Computed values

r²SCAN gives Ru4FeAl3 in P4/mmm a volume of 13.1 Å³/atom.

GGA-PBEsol gives hexagonal zinc telluride in P6₃mc, #186 a volume of 27.7 Å³/atom. Experiment gives it a volume of 27.59 Å³/atom (diffraction).